First-principles data

| Formula | Space group | expt. | Theory | Remark | Result |
|---|---|---|---|---|---|
| Mo3RuN4 | P-3m1, no. 164 | - | PET-MAD-S 1.6 (machine-learned potential) | doubtful: the cell is unstable against strain in DFT | VRH shear modulus G 112.5 GPa; modulus of elasticity (Hill average) 296.1 GPa; elastic stiffness coefficient c11 388.5 GPa; elastic stiffness coefficient c12 190.9 GPa; elastic stiffness coefficient c13 208.0 GPa; elastic stiffness coefficient c33 426.5 GPa |
| V2Ru3 | I4/mmm, no. 139 | - | PET-OMat-S (machine-learned potential) | - | VRH shear modulus G 90.12 GPa; modulus of elasticity (Hill average) 239.2 GPa; elastic stiffness coefficient c11 366.3 GPa; elastic stiffness coefficient c12 173.5 GPa; elastic stiffness coefficient c13 169.4 GPa; elastic stiffness coefficient c33 323.8 GPa |
| In3Al2P4As | R3m | - | GFN1-xTB (tight binding) | - | VRH shear modulus G 25.28 GPa; modulus of elasticity (Hill average) 67.35 GPa; elastic stiffness coefficient c11 104.0 GPa; elastic stiffness coefficient c12 50.12 GPa; elastic stiffness coefficient c13 43.77 GPa; elastic stiffness coefficient c33 118.3 GPa |
| B1 PbTe | - | shear modulus = 22.6 GPa, Young's modulus = 58 GPa, C11 = 108 GPa (303.2 K, measured by Houston et al.), C12 = 7.7 GPa (altaite, 298 K), C44 = 13.43 GPa (rock salt, 300 K), Poisson's ratio = 0.28 (rock salt, ultrasonic sound velocity) | GGA-PBEsol | - | VRH shear modulus G 27.13 GPa; modulus of elasticity (Hill average) 67.77 GPa; elastic stiffness coefficient c11 125.7 GPa; elastic stiffness coefficient c12 4.74 GPa; elastic stiffness coefficient c44 14.79 GPa; Poisson's ratio νH in the Hill approximation 0.249 |
| PtAu3Al8 | Pm-3m, no. 221 | - | GGA-PBEsol | - | VRH shear modulus G 39.71 GPa; modulus of elasticity (Hill average) 107.2 GPa; Poisson's ratio νH in the Hill approximation 0.350; longitudinal acoustic velocity (polycrystalline average) 4.703 km/s; shear sound speed (polycrystalline) 2.260 km/s; Debye temperature derived from elastic moduli 289.6 K |
| Ge2SnTe2S2 | Cm, no. 8 | - | PET-OMAD-S (machine-learned potential) | - | VRH shear modulus G 14.81 GPa; modulus of elasticity (Hill average) 38.95 GPa; highest zone-center phonon frequency of the computed cell 255.9 cm^-1; energy of mixing ΔE_mix (reference states: Ge2SnTe4 and Ge2SnS4, both in space group C2/m) 18.15 meV/atom; Poisson's ratio νH in the Hill approximation 0.315; longitudinal acoustic velocity (polycrystalline average) 3.139 km/s |
| ScInS2 | R3m | - | GGA-PBEsol | - | VRH shear modulus G 29.21 GPa; modulus of elasticity (Hill average) 73.85 GPa; elastic stiffness coefficient c11 92.10 GPa; elastic stiffness coefficient c12 28.61 GPa; elastic stiffness coefficient c13 28.38 GPa; elastic stiffness coefficient c33 117.0 GPa |
| RbZn4P3 | R-3m, no. 166 | - | PET-OMat-S+D3(BJ) (machine-learned potential) | - | VRH shear modulus G 30.99 GPa; modulus of elasticity (Hill average) 78.34 GPa; elastic stiffness coefficient c11 115.7 GPa; elastic stiffness coefficient c12 42.61 GPa; elastic stiffness coefficient c13 27.03 GPa; elastic stiffness coefficient c33 83.56 GPa |
| GaBN2 | P-4m2, no. 115 | - | r²SCAN | - | VRH shear modulus G 185.1 GPa; modulus of elasticity (Hill average) 452.0 GPa; highest zone-center phonon frequency of the computed cell 944.4 cm^-1; Poisson's ratio νH in the Hill approximation 0.221; longitudinal acoustic velocity (polycrystalline average) 9.827 km/s; shear sound speed (polycrystalline) 5.883 km/s |
| BeAg2SnS4 | I-42m, no. 121 | - | PET-OMAD-S (machine-learned potential) | - | VRH shear modulus G 22.35 GPa; modulus of elasticity (Hill average) 60.33 GPa; elastic stiffness coefficient c11 79.38 GPa; elastic stiffness coefficient c12 58.47 GPa; elastic stiffness coefficient c13 57.42 GPa; elastic stiffness coefficient c33 98.86 GPa |
| CuCNTe | R3m, no. 160 | - | PET-OMat-S+D3(BJ) (machine-learned potential) | - | VRH shear modulus G 10.67 GPa; modulus of elasticity (Hill average) 29.56 GPa; elastic stiffness coefficient c11 50.04 GPa; elastic stiffness coefficient c12 30.42 GPa; elastic stiffness coefficient c13 27.06 GPa; elastic stiffness coefficient c33 152.9 GPa |
| Ti2MnB2 | Cmmm, no. 65 | - | SevenNet-0 (machine-learned potential) | - | VRH shear modulus G 114.5 GPa; modulus of elasticity (Hill average) 300.5 GPa; Poisson's ratio νH in the Hill approximation 0.312; longitudinal acoustic velocity (polycrystalline average) 8.694 km/s; shear sound speed (polycrystalline) 4.543 km/s; Debye temperature derived from elastic moduli 695.2 K |
| LaAgTe | P4/nmm, no. 129 | - | PET-OMat-S (machine-learned potential) | - | VRH shear modulus G 15.08 GPa; modulus of elasticity (Hill average) 41.30 GPa; elastic stiffness coefficient c11 78.28 GPa; elastic stiffness coefficient c12 53.30 GPa; elastic stiffness coefficient c13 38.03 GPa; elastic stiffness coefficient c33 65.29 GPa |
| Ti2AgCu | P4mm | - | PET-MAD-S 1.6 (machine-learned potential) | - | VRH shear modulus G 53.27 GPa; modulus of elasticity (Hill average) 138.9 GPa; elastic stiffness coefficient c11 157.1 GPa; elastic stiffness coefficient c12 109.6 GPa; elastic stiffness coefficient c13 95.99 GPa; elastic stiffness coefficient c33 146.2 GPa |
| Cd3Zn2Te5 | I-4m2, no. 119 | - | PET-OMAD-S (machine-learned potential) | - | VRH shear modulus G 17.22 GPa; modulus of elasticity (Hill average) 45.49 GPa; elastic stiffness coefficient c11 68.42 GPa; elastic stiffness coefficient c12 22.04 GPa; elastic stiffness coefficient c13 35.83 GPa; elastic stiffness coefficient c33 57.78 GPa |
| Ba4AsBrCl4 | Cm | - | GGA-PBEsol | - | VRH shear modulus G 11.93 GPa; modulus of elasticity (Hill average) 30.71 GPa; highest zone-center phonon frequency of the computed cell 186.4 cm^-1; energy of mixing ΔE_mix (reference states: Ba4AsBr5 and Ba4AsCl5, both in space group Immm) 2.991 meV/atom; Poisson's ratio νH in the Hill approximation 0.288; longitudinal acoustic velocity (polycrystalline average) 3.189 km/s |
| BaMoO4 | I4_1/amd, no. 141 | - | PET-OMat-S (machine-learned potential) | - | VRH shear modulus G 13.34 GPa; modulus of elasticity (Hill average) 36.67 GPa; elastic stiffness coefficient c11 84.47 GPa; elastic stiffness coefficient c12 16.45 GPa; elastic stiffness coefficient c13 30.75 GPa; elastic stiffness coefficient c33 125.1 GPa |
| TePBr | P3m1, no. 156 | - | PET-OMat-S+D3(BJ) (machine-learned potential) | - | VRH shear modulus G 14.95 GPa; modulus of elasticity (Hill average) 38.80 GPa; elastic stiffness coefficient c11 68.67 GPa; elastic stiffness coefficient c12 27.94 GPa; elastic stiffness coefficient c13 16.89 GPa; elastic stiffness coefficient c33 40.61 GPa |
| SrRuTeO6 | P312, no. 149 | - | GGA-PBEsol | - | VRH shear modulus G 44.58 GPa; modulus of elasticity (Hill average) 116.5 GPa; elastic stiffness coefficient c11 217.8 GPa; elastic stiffness coefficient c12 113.8 GPa; elastic stiffness coefficient c13 56.63 GPa; elastic stiffness coefficient c33 105.6 GPa |
| CoFeB2 | Amm2, no. 38 | - | MACE-MPA-0 (machine-learned potential) | - | VRH shear modulus G 150.7 GPa; modulus of elasticity (Hill average) 375.1 GPa; Poisson's ratio νH in the Hill approximation 0.245; longitudinal acoustic velocity (polycrystalline average) 7.840 km/s; shear sound speed (polycrystalline) 4.557 km/s; Debye temperature derived from elastic moduli 758.9 K |
| CsLiZnTe2 | P3m1 | - | SevenNet-l3i5 (machine-learned potential) | - | VRH shear modulus G 9.47 GPa; modulus of elasticity (Hill average) 24.69 GPa; elastic stiffness coefficient c11 33.60 GPa; elastic stiffness coefficient c12 15.84 GPa; elastic stiffness coefficient c13 12.24 GPa; elastic stiffness coefficient c33 41.09 GPa |
| Sc6BiSb3Te2 | C2 | - | PET-OMat-S (machine-learned potential) | - | VRH shear modulus G 31.61 GPa; modulus of elasticity (Hill average) 80.80 GPa; highest zone-center phonon frequency of the computed cell 208.3 cm^-1; energy of mixing ΔE_mix (reference states: Sc3Sb2Te and Sc3Bi2Te, both in space group Immm) 0.025 meV/atom; Poisson's ratio νH in the Hill approximation 0.278; longitudinal acoustic velocity (polycrystalline average) 4.184 km/s |
| In2AlP2As | P3m1, no. 156 | - | GFN1-xTB (tight binding) | - | VRH shear modulus G 21.56 GPa; modulus of elasticity (Hill average) 58.16 GPa; elastic stiffness coefficient c11 101.2 GPa; elastic stiffness coefficient c12 53.36 GPa; elastic stiffness coefficient c13 44.16 GPa; elastic stiffness coefficient c33 93.60 GPa |
| CsSbTe2 | R3m, no. 160 | - | GGA-PBEsol | - | VRH shear modulus G 14.43 GPa; modulus of elasticity (Hill average) 36.89 GPa; elastic stiffness coefficient c11 42.78 GPa; elastic stiffness coefficient c12 17.35 GPa; elastic stiffness coefficient c13 19.99 GPa |